When In4S4TeSe [Imm2, #44] is calculated with DFT (PBEsol), the CBM effective mass is 0.23 mₑ.
We ran DFT (r2SCAN) on NbAl [P-6m2] and found that its elastic stiffness c13 is 73.87 GPa, its elastic stiffness c33 is 307.8 GPa, its elastic stiffness c44 is 87.96 GPa, its Poisson's ratio from the Hill-averaged bulk and shear moduli is 0.311, its longitudinal wave velocity of the polycrystalline aggregate is 6.339 km/s and its transverse sound velocity v_t of the polycrystalline aggregate is 3.322 km/s.
When indium oxide [Pmma, #51] is calculated with DFT (PBEsol), the volume is 13.2 Å³/atom. As measured, In2O3 (R-3c) has a volume of 12.61 Å³/atom (diffraction).
When In2HfN3 [P-3m1, #164] is calculated with PET-OMat-S (machine-learned potential), the ΔH_f is -0.33 eV per atom.
We ran DFT (r2SCAN) on TlHCl [I4/mmm, #139] and found that its CBM effective mass is 0.63 mₑ.
We ran r2SCAN+SOC on Rh3Ag2Sb [P-3m1, #164] (under biaxial strain of +2.4% in the (0001) plane) and found that its volume is 16.3 Å³/atom.
We ran DFT (LDA) on gallium arsenide (applied [110]–[001] shear of +2.25%) and found that its strain-induced change in total energy is 2.007 meV atom⁻¹ and its τ_shear is 1.278 GPa.
We ran MACE-MPA-0+D3(BJ) (machine-learned potential) on Bi2Br4ICl [Cm, #8] and found that its ΔH_f is -1.05 eV per atom.
When ScAl4As5 [I-4] is calculated with GFN1-xTB (tight binding), the elastic stiffness c11 is 64.46 GPa, the elastic stiffness c12 is 81.27 GPa, the elastic stiffness c13 is 72.13 GPa, the elastic stiffness c33 is 88.14 GPa and the elastic stiffness c44 is 5.78 GPa.
We ran DFT (PBEsol) on NiV [Pm-3m, #221] and found that its volume is 11.9 Å³/atom.
We ran DFT (PBEsol) on Ti6Nb2CN [Fm-3m] and found that its mean density of states in a window of roughly ±0.4 eV centred on E_F is 0.790 states/eV per atom, its Hill-averaged shear modulus G_H is 84.70 GPa, its polycrystalline Young's modulus (Hill) is 219.6 GPa, its maximum phonon frequency at Γ (simulation cell) is 624.3 cm^-1, its formation energy referenced to the Pm-3m phases of Ti3NbN and Ti3NbC is -7.873 meV atom⁻¹ and its Poisson's ratio from the Hill-averaged bulk and shear moduli is 0.296.
When BaSr2O3 [Cmcm] is calculated with rigid-ion Morse (force field), the bulk elastic modulus is 65 GPa.
When Au3Ag2 [C2/m] (at 4 GPa) is calculated with DFT (PBEsol), the volume is 16.4 Å³/atom.
When DyZr2N3 [P-3m1, #164] is calculated with PET-OMat-S (machine-learned potential), the ΔH_f is -1.82 eV per atom.
When MgCd4Se4S [P1] is calculated with PET-OMAD-S+D3(BJ) (machine-learned potential), the ΔH_f is -0.66 eV per atom.
When NaAgGa2Te4 [I-4, #82] (under biaxial strain of -1.5% in the (001) plane) is calculated with PET-OMat-S (machine-learned potential), the volume is 33.2 Å³/atom.
We ran MS-PBEl on GaAlB2N4 [Pm, #6] (remark: doubtful) and found that its CBM effective mass is 0.46 mₑ.
When lanthanum oxytelluride [I4/mmm, #139] (+0.75% [110] uniaxial strain) is calculated with hybrid DFT (HSE06), the theoretical direct band gap is 3.053 eV.
We ran rev-vdW-DF2 on LaYInZn [F-43m, #216] and found that its ΔH_f is -0.43 eV per atom.
When NbIrCoAl [F-43m] is calculated with r2SCAN-L, the ΔH_f is -0.64 eV per atom.
We ran DFT (PBEsol) on W2RhCu [I4/mmm] and found that its elastic stiffness c13 is 214.4 GPa, its elastic stiffness c33 is 388.7 GPa, its elastic stiffness c44 is 140.5 GPa, its ħω_p (directional average) is 5.641 eV, its in-plane Drude plasma frequency is 6.273 eV and its c-axis unscreened plasma energy is 4.097 eV.
We ran PET-OMAD-S (machine-learned potential) on In4N3P [P-43m, #215] and found that its ΔH_f is 0.06 eV per atom.
We ran PBEsol+D3(BJ) on α-oxygen (O) (P = 4.5 GPa) (remark: without LO-TO splitting) and found that its maximum zone-center phonon frequency (no LO-TO splitting) is 1612 cm^-1.
When SnSeS [I212121] is calculated with hybrid DFT (HSE06) (remark: doubtful: it includes the strain energy of another functional's geometry), the formation energy referenced to the I-42d phases of SnSe2 and SnS2 is 2.235 meV atom⁻¹.